Computed values

DFT-r2SCAN predicts that CdSnSiO5 [C2/c] (remark: without LO-TO splitting) has an ω_max(Γ) of 958 cm⁻¹.
DFT-HSE06 predicts that CuCo2Nb [Fm-3m, #225] ((001)-plane biaxial strain: +0.75%) (remark: without LO-TO splitting) has an ω_max(Γ) of 253 cm⁻¹.
DFT-PBEsol predicts that γ-AlNaO2 (remark: without LO-TO splitting) has an ω_max(Γ) of 855 cm⁻¹.
DFT-r2SCAN predicts that Au4SnSiBi4 [Pm, #6] ((001)-plane biaxial strain: -0.75%) (remark: without LO-TO splitting) has an ω_max(Γ) of 313 cm⁻¹.
PET-OMAD-S (machine-learned potential) predicts that VLaO4 [I4_1/a, #88] (starting from the C2/c structure) (remark: without LO-TO splitting) has an ω_max(Γ) of 805 cm⁻¹. Experimentally, VLaO4 (monazite, P21/c) has a highest zone-centre phonon of 881 cm⁻¹ (infrared).
DFT-HSE06 predicts that YScO2 [R-3m] (at 12 GPa) (remark: without LO-TO splitting) has an ω_max(Γ) of 707 cm⁻¹.
SOGGA gives AlCuBr4 [I-4, #82] (remark: without LO-TO splitting) an ω_max(Γ) of 381 cm⁻¹.
DFT-PBEsol gives SnSi4Ge2C [Pm] (-1% biaxial strain in the (001) plane) (remark: without LO-TO splitting) an ω_max(Γ) of 758 cm⁻¹.
DFT-r2SCAN gives NaK3Se4O10 [Pm, #6] (remark: without LO-TO splitting) an ω_max(Γ) of 885 cm⁻¹.
MACE-MPA-0 (machine-learned potential) predicts that Hf2Sn [I4/mmm] (on the lattice of Ti2Sn) (remark: without LO-TO splitting) has an ω_max(Γ) of 202 cm⁻¹.
MACE-MPA-0 (machine-learned potential) gives BaSr2Zn [P4/mmm] (remark: without LO-TO splitting) an ω_max(Γ) of 96 cm⁻¹.
MACE-MPA-0 (machine-learned potential) gives Al3NiPtCo [P4mm, #99] (remark: without LO-TO splitting) an ω_max(Γ) of 341 cm⁻¹.
PET-OMAD-S (machine-learned potential) predicts that ZrPd2In [Fm-3m] (remark: without LO-TO splitting) has an ω_max(Γ) of 164 cm⁻¹.
DFT-r2SCAN gives TaCa2CsO5 [Immm, #71] (remark: without LO-TO splitting) an ω_max(Γ) of 726 cm⁻¹.
DFT (LDA) predicts that MoSi2-type Au2Al [I4/mmm] (remark: without LO-TO splitting) has an ω_max(Γ) of 219 cm⁻¹.
DFT-r2SCAN gives AgLa5 [P4/mmm, #123] (remark: without LO-TO splitting) an ω_max(Γ) of 96 cm⁻¹.